Calculated properties

Q: What does HSE06+D3 give for molybdenum oxide trifluoride (MoOF3) in #44 (temperature: 300) (remark: without scattering by spins)?
A: The maximum directional lattice thermal conductivity κ_lat at T = 300 K (BTE with HSE06 force constants) is 6.55 W/(m·K), the isotropic average of κl at 300 K in the absence of isotopic disorder (HSE06 Boltzmann transport calculation) is 3.26 W/(m·K), the lattice contribution to the a-axis thermal conductivity at 300 K (HSE06 + BTE) is 6.55 W/(m·K), the κ_lat along the b axis at 300 K from the phonon Boltzmann equation in HSE06 is 1.59 W/(m·K) and the c-axis lattice thermal conductivity at 300 K from the Boltzmann transport equation with HSE06 is 1.59 W/(m·K).

Q: What does hybrid DFT (HSE06) give for antifluorite sodium monoxide (temperature: 300, grain: 20)?
A: The maximum directional lattice thermal conductivity κ_lat at T = 300 K (BTE with HSE06 force constants) is 9.18 W/(m·K), the isotropic average of κl at 300 K in the absence of isotopic disorder (HSE06 Boltzmann transport calculation) is 9.19 W/(m·K), the fraction of the scattering of heat-carrying phonons arising from four-phonon (4ph) processes in an HSE06 Boltzmann transport calculation at 300 K is 12.3 %, the phonon mean free path at 50% cumulative lattice thermal conductivity at 300 K (BTE, HSE06) is 16.5 nm, the lattice contribution to the a-axis thermal conductivity at 300 K (HSE06 + BTE) is 9.18 W/(m·K) and the κ_lat along the b axis at 300 K from the phonon Boltzmann equation in HSE06 is 9.18 W/(m·K).

Task: estimate the hybrid DFT (HSE06) result for Os2GeP2S in #6 (temperature: 300).
Answer: maximum directional lattice thermal conductivity κ_lat at T = 300 K (BTE with HSE06 force constants) 39.08 W/(m·K), isotropic average of κl at 300 K in the absence of isotopic disorder (HSE06 Boltzmann transport calculation) 38.62 W/(m·K), fraction of the scattering of heat-carrying phonons arising from four-phonon (4ph) processes in an HSE06 Boltzmann transport calculation at 300 K 1.4 %, phonon mean free path at 50% cumulative lattice thermal conductivity at 300 K (BTE, HSE06) 164.1 nm, lattice contribution to the a-axis thermal conductivity at 300 K (HSE06 + BTE) 35.26 W/(m·K) and κ_lat along the b axis at 300 K from the phonon Boltzmann equation in HSE06 39.08 W/(m·K)

Task: estimate the hybrid DFT (HSE06) result for barium tungsten oxide-II (temperature: 300).
Answer: maximum directional lattice thermal conductivity κ_lat at T = 300 K (BTE with HSE06 force constants) 1.25 W/(m·K), isotropic average of κl at 300 K in the absence of isotopic disorder (HSE06 Boltzmann transport calculation) 1.04 W/(m·K), fraction of the scattering of heat-carrying phonons arising from four-phonon (4ph) processes in an HSE06 Boltzmann transport calculation at 300 K 10.3 %, phonon mean free path at 50% cumulative lattice thermal conductivity at 300 K (BTE, HSE06) 7.5 nm, lattice contribution to the a-axis thermal conductivity at 300 K (HSE06 + BTE) 0.70 W/(m·K) and κ_lat along the b axis at 300 K from the phonon Boltzmann equation in HSE06 1.25 W/(m·K)
In the lab, BaWO4 (I41/a) shows a thermal conductivity of 2.32 W/(m K) (in the basal plane, at 323 K, by the laser flash method, on a single crystal).

Task: estimate the hybrid DFT (HSE06) result for scandium oxysulphide (Sc2O2S) in #164 (temperature: 300, grain: 20).
Answer: maximum directional lattice thermal conductivity κ_lat at T = 300 K (BTE with HSE06 force constants) 15.97 W/(m·K), isotropic average of κl at 300 K in the absence of isotopic disorder (HSE06 Boltzmann transport calculation) 14.40 W/(m·K), fraction of the scattering of heat-carrying phonons arising from four-phonon (4ph) processes in an HSE06 Boltzmann transport calculation at 300 K 5.6 %, phonon mean free path at 50% cumulative lattice thermal conductivity at 300 K (BTE, HSE06) 22.6 nm, lattice contribution to the a-axis thermal conductivity at 300 K (HSE06 + BTE) 15.97 W/(m·K) and κ_lat along the b axis at 300 K from the phonon Boltzmann equation in HSE06 15.97 W/(m·K)

Task: estimate the hybrid DFT (HSE06) result for Mg13Se7S6 in #148 (temperature: 300).
Answer: maximum directional lattice thermal conductivity κ_lat at T = 300 K (BTE with HSE06 force constants) 2.90 W/(m·K), isotropic average of κl at 300 K in the absence of isotopic disorder (HSE06 Boltzmann transport calculation) 2.82 W/(m·K), fraction of the scattering of heat-carrying phonons arising from four-phonon (4ph) processes in an HSE06 Boltzmann transport calculation at 300 K 6.8 %, phonon mean free path at 50% cumulative lattice thermal conductivity at 300 K (BTE, HSE06) 26.5 nm, lattice contribution to the a-axis thermal conductivity at 300 K (HSE06 + BTE) 2.74 W/(m·K) and κ_lat along the b axis at 300 K from the phonon Boltzmann equation in HSE06 2.74 W/(m·K)

Task: estimate the hybrid DFT (HSE06) result for cotunnite hafnium(IV) oxide in #62.
Answer: maximum directional lattice thermal conductivity κ_lat at T = 300 K (BTE with HSE06 force constants) 8.20 W/(m·K)

Task: estimate the hybrid DFT (HSE06) result for BeB2ON2 in #36 (temperature: 300, grain: 20).
Answer: maximum directional lattice thermal conductivity κ_lat at T = 300 K (BTE with HSE06 force constants) 206.76 W/(m·K), isotropic average of κl at 300 K in the absence of isotopic disorder (HSE06 Boltzmann transport calculation) 198.97 W/(m·K), fraction of the scattering of heat-carrying phonons arising from four-phonon (4ph) processes in an HSE06 Boltzmann transport calculation at 300 K 3.4 %, phonon mean free path at 50% cumulative lattice thermal conductivity at 300 K (BTE, HSE06) 137.6 nm, lattice contribution to the a-axis thermal conductivity at 300 K (HSE06 + BTE) 138.10 W/(m·K) and κ_lat along the b axis at 300 K from the phonon Boltzmann equation in HSE06 206.76 W/(m·K)

Task: estimate the hybrid DFT (HSE06) result for calcium pyrovanadate (Ca2V2O7) in #2 (temperature: 300).
Answer: maximum directional lattice thermal conductivity κ_lat at T = 300 K (BTE with HSE06 force constants) 1.31 W/(m·K), isotropic average of κl at 300 K in the absence of isotopic disorder (HSE06 Boltzmann transport calculation) 1.15 W/(m·K), fraction of the scattering of heat-carrying phonons arising from four-phonon (4ph) processes in an HSE06 Boltzmann transport calculation at 300 K 23.5 %, phonon mean free path at 50% cumulative lattice thermal conductivity at 300 K (BTE, HSE06) 5.3 nm, lattice contribution to the a-axis thermal conductivity at 300 K (HSE06 + BTE) 1.06 W/(m·K) and κ_lat along the b axis at 300 K from the phonon Boltzmann equation in HSE06 1.08 W/(m·K)

Task: estimate the hybrid DFT (HSE06) result for irarsite (IrAsS) in #198 (temperature: 300).
Answer: maximum directional lattice thermal conductivity κ_lat at T = 300 K (BTE with HSE06 force constants) 46.35 W/(m·K), isotropic average of κl at 300 K in the absence of isotopic disorder (HSE06 Boltzmann transport calculation) 46.94 W/(m·K), fraction of the scattering of heat-carrying phonons arising from four-phonon (4ph) processes in an HSE06 Boltzmann transport calculation at 300 K 1.8 %, phonon mean free path at 50% cumulative lattice thermal conductivity at 300 K (BTE, HSE06) 238.7 nm, lattice contribution to the a-axis thermal conductivity at 300 K (HSE06 + BTE) 46.35 W/(m·K) and κ_lat along the b axis at 300 K from the phonon Boltzmann equation in HSE06 46.35 W/(m·K)

Q: What does hybrid DFT (HSE06) give for LiMgCrP2O8 in #8 (temperature: 300) (remark: without scattering by spins)?
A: The maximum directional lattice thermal conductivity κ_lat at T = 300 K (BTE with HSE06 force constants) is 9.40 W/(m·K), the isotropic average of κl at 300 K in the absence of isotopic disorder (HSE06 Boltzmann transport calculation) is 7.85 W/(m·K), the lattice contribution to the a-axis thermal conductivity at 300 K (HSE06 + BTE) is 8.90 W/(m·K), the κ_lat along the b axis at 300 K from the phonon Boltzmann equation in HSE06 is 9.40 W/(m·K) and the c-axis lattice thermal conductivity at 300 K from the Boltzmann transport equation with HSE06 is 5.12 W/(m·K).

Q: What does hybrid DFT (HSE06) give for PdCuO2 in #98 (temperature: 300) (remark: without scattering by spins)?
A: The maximum directional lattice thermal conductivity κ_lat at T = 300 K (BTE with HSE06 force constants) is 77.71 W/(m·K), the isotropic average of κl at 300 K in the absence of isotopic disorder (HSE06 Boltzmann transport calculation) is 80.93 W/(m·K), the lattice contribution to the a-axis thermal conductivity at 300 K (HSE06 + BTE) is 77.71 W/(m·K), the κ_lat along the b axis at 300 K from the phonon Boltzmann equation in HSE06 is 77.71 W/(m·K) and the c-axis lattice thermal conductivity at 300 K from the Boltzmann transport equation with HSE06 is 71.92 W/(m·K).

Task: estimate the hybrid DFT (HSE06) result for AlBe2CuTe4 in #82 (temperature: 300).
Answer: maximum directional lattice thermal conductivity κ_lat at T = 300 K (BTE with HSE06 force constants) 18.14 W/(m·K), isotropic average of κl at 300 K in the absence of isotopic disorder (HSE06 Boltzmann transport calculation) 18.71 W/(m·K), fraction of the scattering of heat-carrying phonons arising from four-phonon (4ph) processes in an HSE06 Boltzmann transport calculation at 300 K 9.7 %, phonon mean free path at 50% cumulative lattice thermal conductivity at 300 K (BTE, HSE06) 237.1 nm, lattice contribution to the a-axis thermal conductivity at 300 K (HSE06 + BTE) 18.14 W/(m·K) and κ_lat along the b axis at 300 K from the phonon Boltzmann equation in HSE06 18.14 W/(m·K)

Q: What does hybrid DFT (HSE06) give for W6SrBr6Cl8 in #148 (temperature: 300)?
A: The maximum directional lattice thermal conductivity κ_lat at T = 300 K (BTE with HSE06 force constants) is 0.38 W/(m·K), the isotropic average of κl at 300 K in the absence of isotopic disorder (HSE06 Boltzmann transport calculation) is 0.38 W/(m·K), the fraction of the scattering of heat-carrying phonons arising from four-phonon (4ph) processes in an HSE06 Boltzmann transport calculation at 300 K is 26.4 %, the phonon mean free path at 50% cumulative lattice thermal conductivity at 300 K (BTE, HSE06) is 12.1 nm, the lattice contribution to the a-axis thermal conductivity at 300 K (HSE06 + BTE) is 0.38 W/(m·K) and the κ_lat along the b axis at 300 K from the phonon Boltzmann equation in HSE06 is 0.38 W/(m·K).

Task: estimate the hybrid DFT (HSE06) result for Al4Zr3O12 in P4/nbm (temperature: 300).
Answer: maximum directional lattice thermal conductivity κ_lat at T = 300 K (BTE with HSE06 force constants) 7.17 W/(m·K), isotropic average of κl at 300 K in the absence of isotopic disorder (HSE06 Boltzmann transport calculation) 7.21 W/(m·K), fraction of the scattering of heat-carrying phonons arising from four-phonon (4ph) processes in an HSE06 Boltzmann transport calculation at 300 K 4.0 %, phonon mean free path at 50% cumulative lattice thermal conductivity at 300 K (BTE, HSE06) 69.3 nm, lattice contribution to the a-axis thermal conductivity at 300 K (HSE06 + BTE) 7.17 W/(m·K) and κ_lat along the b axis at 300 K from the phonon Boltzmann equation in HSE06 7.17 W/(m·K)

Task: estimate the hybrid DFT (HSE06) result for CaMg2P2O8 in #147.
Answer: maximum directional lattice thermal conductivity κ_lat at T = 300 K (BTE with HSE06 force constants) 3.38 W/(m·K)

Q: What does hybrid DFT (HSE06) give for Cs3Al3OSe4S in P-1 (temperature: 300)?
A: The maximum directional lattice thermal conductivity κ_lat at T = 300 K (BTE with HSE06 force constants) is 0.69 W/(m·K), the isotropic average of κl at 300 K in the absence of isotopic disorder (HSE06 Boltzmann transport calculation) is 0.34 W/(m·K), the fraction of the scattering of heat-carrying phonons arising from four-phonon (4ph) processes in an HSE06 Boltzmann transport calculation at 300 K is 20.0 %, the phonon mean free path at 50% cumulative lattice thermal conductivity at 300 K (BTE, HSE06) is 2.1 nm, the lattice contribution to the a-axis thermal conductivity at 300 K (HSE06 + BTE) is 0.18 W/(m·K) and the κ_lat along the b axis at 300 K from the phonon Boltzmann equation in HSE06 is 0.25 W/(m·K).

Q: What does hybrid DFT (HSE06) give for Be2CuBS4 in #82 (temperature: 300)?
A: The maximum directional lattice thermal conductivity κ_lat at T = 300 K (BTE with HSE06 force constants) is 23.80 W/(m·K), the isotropic average of κl at 300 K in the absence of isotopic disorder (HSE06 Boltzmann transport calculation) is 23.35 W/(m·K), the fraction of the scattering of heat-carrying phonons arising from four-phonon (4ph) processes in an HSE06 Boltzmann transport calculation at 300 K is 6.3 %, the phonon mean free path at 50% cumulative lattice thermal conductivity at 300 K (BTE, HSE06) is 481.2 nm, the lattice contribution to the a-axis thermal conductivity at 300 K (HSE06 + BTE) is 23.80 W/(m·K) and the κ_lat along the b axis at 300 K from the phonon Boltzmann equation in HSE06 is 23.80 W/(m·K).

Task: estimate the hybrid DFT (HSE06) result for GaCuGeSiAs4 in #82 (temperature: 300).
Answer: maximum directional lattice thermal conductivity κ_lat at T = 300 K (BTE with HSE06 force constants) 24.22 W/(m·K), isotropic average of κl at 300 K in the absence of isotopic disorder (HSE06 Boltzmann transport calculation) 23.81 W/(m·K), fraction of the scattering of heat-carrying phonons arising from four-phonon (4ph) processes in an HSE06 Boltzmann transport calculation at 300 K 9.0 %, phonon mean free path at 50% cumulative lattice thermal conductivity at 300 K (BTE, HSE06) 311.2 nm, lattice contribution to the a-axis thermal conductivity at 300 K (HSE06 + BTE) 24.22 W/(m·K) and κ_lat along the b axis at 300 K from the phonon Boltzmann equation in HSE06 24.22 W/(m·K)

Task: estimate the hybrid DFT (HSE06) result for Co2ZnS4 in #227 (temperature: 300).
Answer: maximum directional lattice thermal conductivity κ_lat at T = 300 K (BTE with HSE06 force constants) 30.64 W/(m·K), isotropic average of κl at 300 K in the absence of isotopic disorder (HSE06 Boltzmann transport calculation) 31.64 W/(m·K), fraction of the scattering of heat-carrying phonons arising from four-phonon (4ph) processes in an HSE06 Boltzmann transport calculation at 300 K 4.4 %, phonon mean free path at 50% cumulative lattice thermal conductivity at 300 K (BTE, HSE06) 217.7 nm, lattice contribution to the a-axis thermal conductivity at 300 K (HSE06 + BTE) 30.64 W/(m·K) and κ_lat along the b axis at 300 K from the phonon Boltzmann equation in HSE06 30.64 W/(m·K)

Task: estimate the hybrid DFT (HSE06) result for La6B6O18 in #6 (temperature: 300).
Answer: maximum directional lattice thermal conductivity κ_lat at T = 300 K (BTE with HSE06 force constants) 1.73 W/(m·K), isotropic average of κl at 300 K in the absence of isotopic disorder (HSE06 Boltzmann transport calculation) 1.57 W/(m·K), fraction of the scattering of heat-carrying phonons arising from four-phonon (4ph) processes in an HSE06 Boltzmann transport calculation at 300 K 19.0 %, phonon mean free path at 50% cumulative lattice thermal conductivity at 300 K (BTE, HSE06) 20.1 nm, lattice contribution to the a-axis thermal conductivity at 300 K (HSE06 + BTE) 1.42 W/(m·K) and κ_lat along the b axis at 300 K from the phonon Boltzmann equation in HSE06 1.73 W/(m·K)

Task: estimate the hybrid DFT (HSE06) result for Pd2MgBaO6 in #162 (temperature: 300).
Answer: maximum directional lattice thermal conductivity κ_lat at T = 300 K (BTE with HSE06 force constants) 14.62 W/(m·K), isotropic average of κl at 300 K in the absence of isotopic disorder (HSE06 Boltzmann transport calculation) 11.21 W/(m·K), fraction of the scattering of heat-carrying phonons arising from four-phonon (4ph) processes in an HSE06 Boltzmann transport calculation at 300 K 8.8 %, phonon mean free path at 50% cumulative lattice thermal conductivity at 300 K (BTE, HSE06) 20.8 nm, lattice contribution to the a-axis thermal conductivity at 300 K (HSE06 + BTE) 14.62 W/(m·K) and κ_lat along the b axis at 300 K from the phonon Boltzmann equation in HSE06 14.62 W/(m·K)

Task: estimate the hybrid DFT (HSE06) result for MgGa2SiN4 in Pmn21 (temperature: 300).
Answer: maximum directional lattice thermal conductivity κ_lat at T = 300 K (BTE with HSE06 force constants) 82.27 W/(m·K), isotropic average of κl at 300 K in the absence of isotopic disorder (HSE06 Boltzmann transport calculation) 80.41 W/(m·K), fraction of the scattering of heat-carrying phonons arising from four-phonon (4ph) processes in an HSE06 Boltzmann transport calculation at 300 K 2.0 %, phonon mean free path at 50% cumulative lattice thermal conductivity at 300 K (BTE, HSE06) 435.1 nm, lattice contribution to the a-axis thermal conductivity at 300 K (HSE06 + BTE) 82.27 W/(m·K) and κ_lat along the b axis at 300 K from the phonon Boltzmann equation in HSE06 71.79 W/(m·K)

Q: What does hybrid DFT (HSE06) give for Co4Ga2O9 in P-3c1 (temperature: 300)?
A: The maximum directional lattice thermal conductivity κ_lat at T = 300 K (BTE with HSE06 force constants) is 29.05 W/(m·K), the isotropic average of κl at 300 K in the absence of isotopic disorder (HSE06 Boltzmann transport calculation) is 29.01 W/(m·K), the fraction of the scattering of heat-carrying phonons arising from four-phonon (4ph) processes in an HSE06 Boltzmann transport calculation at 300 K is 2.2 %, the phonon mean free path at 50% cumulative lattice thermal conductivity at 300 K (BTE, HSE06) is 166.2 nm, the lattice contribution to the a-axis thermal conductivity at 300 K (HSE06 + BTE) is 29.05 W/(m·K) and the κ_lat along the b axis at 300 K from the phonon Boltzmann equation in HSE06 is 29.05 W/(m·K).

Q: What does hybrid DFT (HSE06) give for CaSiTeO6 in #163 (temperature: 300)?
A: The maximum directional lattice thermal conductivity κ_lat at T = 300 K (BTE with HSE06 force constants) is 17.65 W/(m·K), the isotropic average of κl at 300 K in the absence of isotopic disorder (HSE06 Boltzmann transport calculation) is 13.97 W/(m·K), the fraction of the scattering of heat-carrying phonons arising from four-phonon (4ph) processes in an HSE06 Boltzmann transport calculation at 300 K is 3.0 %, the phonon mean free path at 50% cumulative lattice thermal conductivity at 300 K (BTE, HSE06) is 45.6 nm, the lattice contribution to the a-axis thermal conductivity at 300 K (HSE06 + BTE) is 17.65 W/(m·K) and the κ_lat along the b axis at 300 K from the phonon Boltzmann equation in HSE06 is 17.65 W/(m·K).

Q: What does hybrid DFT (HSE06) give for Al2SiCN2 in #36 (temperature: 300, grain: 20)?
A: The maximum directional lattice thermal conductivity κ_lat at T = 300 K (BTE with HSE06 force constants) is 229.17 W/(m·K), the isotropic average of κl at 300 K in the absence of isotopic disorder (HSE06 Boltzmann transport calculation) is 219.80 W/(m·K), the fraction of the scattering of heat-carrying phonons arising from four-phonon (4ph) processes in an HSE06 Boltzmann transport calculation at 300 K is 1.6 %, the phonon mean free path at 50% cumulative lattice thermal conductivity at 300 K (BTE, HSE06) is 382.9 nm, the lattice contribution to the a-axis thermal conductivity at 300 K (HSE06 + BTE) is 206.49 W/(m·K) and the κ_lat along the b axis at 300 K from the phonon Boltzmann equation in HSE06 is 229.17 W/(m·K).

Task: estimate the hybrid DFT (HSE06) result for SnZrO4 in #65 (temperature: 300).
Answer: maximum directional lattice thermal conductivity κ_lat at T = 300 K (BTE with HSE06 force constants) 40.74 W/(m·K), isotropic average of κl at 300 K in the absence of isotopic disorder (HSE06 Boltzmann transport calculation) 31.05 W/(m·K), fraction of the scattering of heat-carrying phonons arising from four-phonon (4ph) processes in an HSE06 Boltzmann transport calculation at 300 K 3.5 %, phonon mean free path at 50% cumulative lattice thermal conductivity at 300 K (BTE, HSE06) 63.4 nm, lattice contribution to the a-axis thermal conductivity at 300 K (HSE06 + BTE) 25.52 W/(m·K) and κ_lat along the b axis at 300 K from the phonon Boltzmann equation in HSE06 24.22 W/(m·K)

Task: estimate the hybrid DFT (HSE06) result for V2O3F in #51 (temperature: 300) (remark: without scattering by spins).
Answer: maximum directional lattice thermal conductivity κ_lat at T = 300 K (BTE with HSE06 force constants) 31.46 W/(m·K), isotropic average of κl at 300 K in the absence of isotopic disorder (HSE06 Boltzmann transport calculation) 20.45 W/(m·K), lattice contribution to the a-axis thermal conductivity at 300 K (HSE06 + BTE) 21.27 W/(m·K), κ_lat along the b axis at 300 K from the phonon Boltzmann equation in HSE06 31.46 W/(m·K) and c-axis lattice thermal conductivity at 300 K from the Boltzmann transport equation with HSE06 8.55 W/(m·K)

Task: estimate the hybrid DFT (HSE06) result for CuAgBaSiSe4 in #9 (temperature: 300).
Answer: maximum directional lattice thermal conductivity κ_lat at T = 300 K (BTE with HSE06 force constants) 0.65 W/(m·K), isotropic average of κl at 300 K in the absence of isotopic disorder (HSE06 Boltzmann transport calculation) 0.60 W/(m·K), fraction of the scattering of heat-carrying phonons arising from four-phonon (4ph) processes in an HSE06 Boltzmann transport calculation at 300 K 17.8 %, phonon mean free path at 50% cumulative lattice thermal conductivity at 300 K (BTE, HSE06) 26.3 nm, lattice contribution to the a-axis thermal conductivity at 300 K (HSE06 + BTE) 0.57 W/(m·K) and κ_lat along the b axis at 300 K from the phonon Boltzmann equation in HSE06 0.55 W/(m·K)

Task: estimate the hybrid DFT (HSE06) result for Co5TiHf4LiSb4Te2 in #156 (temperature: 300) (remark: k-mesh untested).
Answer: maximum directional lattice thermal conductivity κ_lat at T = 300 K (BTE with HSE06 force constants) 5.36 W/(m·K), isotropic average of κl at 300 K in the absence of isotopic disorder (HSE06 Boltzmann transport calculation) 3.81 W/(m·K), lattice contribution to the a-axis thermal conductivity at 300 K (HSE06 + BTE) 5.36 W/(m·K), κ_lat along the b axis at 300 K from the phonon Boltzmann equation in HSE06 5.36 W/(m·K) and c-axis lattice thermal conductivity at 300 K from the Boltzmann transport equation with HSE06 0.57 W/(m·K)

Q: What does hybrid DFT (HSE06) give for Zn4GeSiS4 in #160 (temperature: 300)?
A: The maximum directional lattice thermal conductivity κ_lat at T = 300 K (BTE with HSE06 force constants) is 24.41 W/(m·K), the isotropic average of κl at 300 K in the absence of isotopic disorder (HSE06 Boltzmann transport calculation) is 24.95 W/(m·K), the fraction of the scattering of heat-carrying phonons arising from four-phonon (4ph) processes in an HSE06 Boltzmann transport calculation at 300 K is 12.5 %, the phonon mean free path at 50% cumulative lattice thermal conductivity at 300 K (BTE, HSE06) is 372.1 nm, the lattice contribution to the a-axis thermal conductivity at 300 K (HSE06 + BTE) is 24.41 W/(m·K) and the κ_lat along the b axis at 300 K from the phonon Boltzmann equation in HSE06 is 24.41 W/(m·K).

Q: What does hybrid DFT (HSE06) give for Ni11Ge2O16 in P-1 (temperature: 300) (remark: without scattering by spins, k-mesh untested)?
A: The maximum directional lattice thermal conductivity κ_lat at T = 300 K (BTE with HSE06 force constants) is 15.49 W/(m·K), the isotropic average of κl at 300 K in the absence of isotopic disorder (HSE06 Boltzmann transport calculation) is 14.32 W/(m·K), the lattice contribution to the a-axis thermal conductivity at 300 K (HSE06 + BTE) is 14.53 W/(m·K), the κ_lat along the b axis at 300 K from the phonon Boltzmann equation in HSE06 is 14.05 W/(m·K) and the c-axis lattice thermal conductivity at 300 K from the Boltzmann transport equation with HSE06 is 14.47 W/(m·K).